DFT results

| crystal | symmetry | system | theory | remark | volume [Å³/atom] | expt. |
|---|---|---|---|---|---|---|
| NbS2 | R-3m | at 0.5 GPa | r²SCAN+D3(BJ) | - | 19.6 | - |
| trigonal GaAl2PAs2 | P3m1 | under 4 GPa pressure | DFT (PBEsol) | - | 21.0 | - |
| cubic YPd4Ag | F-43m | - | DFT-LDA | - | 16.5 | - |
| rhombohedral LuWN3 | R3c | - | SevenNet-0 (machine-learned potential) | - | 12.4 | - |
| tetragonal Ni2AuZn3 | P4/mmm | - | MACE-MPA-0 (machine-learned potential) | doubtful: it relaxed to a cell whose proportions differ from the given one's by over 8% | 13.5 | - |
| orthorhombic Ti2NbGe2Si4 | C222 | - | r2SCAN meta-GGA | - | 14.8 | - |
| CdGa4As4S | R3m | - | r2SCAN meta-GGA | - | 23.2 | - |
| GeCl4 | C2/c | at 3 GPa | PET-MAD-S 1.6+D3(BJ) (machine-learned potential) | - | 23.5 | GeCl4 (P21/c) at ambient pressure: volume 29.76 Å³/atom (193 K, diffraction) |
| monoclinic SrNb2O6 (strontium metaniobate) | C2/m | - | r²SCAN+D3(BJ)-ATM | - | 14.6 | SrNb2O6 (P21/c): volume 13.18 Å³/atom (diffraction) |
| chalcopyrite beryllium silicon nitride | - | (110) biaxial strain, ε = +1% | mBEEF | - | 8.4 | unstrained BeSiN2 (Pna21): volume 8.36 Å³/atom (diffraction) |
| monoclinic Na3Ti2CoO6 | C2/m | - | SevenNet-0 (machine-learned potential) | - | 10.8 | - |
| trigonal GeSiC | P3m1 | uniaxial strain ε = -3% along [0001] | r²SCAN+SOC | - | 13.9 | - |
| hexagonal HfAgZn | P-6m2 | - | r2SCAN meta-GGA | - | 17.4 | - |
| ZrS2 | I4/m | - | GFN1-xTB (tight binding) | - | 26.9 | - |
| rhombohedral ZnSnTe2 | R-3m | - | HSE06 hybrid DFT | - | 27.6 | - |
| tetragonal CaAuLiGe2 | I-4m2 | - | DFT (PBEsol) | - | 18.9 | - |
| zincblende indium(III) nitride | - | uniaxial strain ε = +1% along [110] | DFT-LDA | - | 15.2 | unstrained InN (P63mc): volume 15.39 Å³/atom (diffraction) |
| trigonal Sc2PtGa3 | P3m1 | - | r²SCAN+SOC | - | 17.9 | - |
| trigonal SrMg2F6 | P-31m | - | DFT-LDA | - | 12.9 | - |
| GaAl3N2As2 | P3m1 | - | HISS | - | 15.9 | - |
| hexagonal GeSiC2 | P-6m2 | uniaxial strain ε = -0.5% along [11-20] | r²SCAN+D3(BJ) | - | 14.9 | - |
| LiF (lithium fluoride) | - | (110) biaxial strain, ε = +0.8% | r2SCAN meta-GGA | - | 8.0 | unstrained LiF (Fm-3m): volume 8.17 Å³/atom (diffraction) |
| hexagonal KAgSe | P6_3/mmc | - | DFT-LDA | - | 25.2 | KAgSe (P4/nmm): volume 25.84 Å³/atom (diffraction) |
| wurtzite cadmium selenide | - | - | PET-MAD-S 1.6+D3(BJ) (machine-learned potential) | - | 28.3 | volume 28.05 Å³/atom (diffraction) |
| monoclinic Cu2InGaSe2Te2 | C2 | (001) biaxial strain, ε = -1.5% | r2SCAN meta-GGA | - | 25.5 | - |
| orthorhombic Al3BP3As | Pmm2 | - | DFT-LDA | - | 18.2 | - |
| triclinic Cu2ZnGeTe2Se2 | P1 | - | DFT-LDA | - | 23.1 | - |
| trigonal Mg2Zn2S3Te | P3m1 | under 2 GPa pressure | HSE06 hybrid DFT | - | 22.8 | - |
| orthorhombic W3MoCo2 | Fmm2 | - | r2SCAN meta-GGA | - | 13.9 | - |
| rhombohedral Ge4SSeTe2 | R-3m | - | DFT-LDA | - | 22.5 | - |
| rhombohedral CdZn4SeTe4 | R3m | (10-10) biaxial strain, ε = -2.4% | DFT (PBEsol) | - | 27.2 | - |
| tetragonal In2AlSb3 | I-4m2 | - | DFT-LDA | - | 31.6 | - |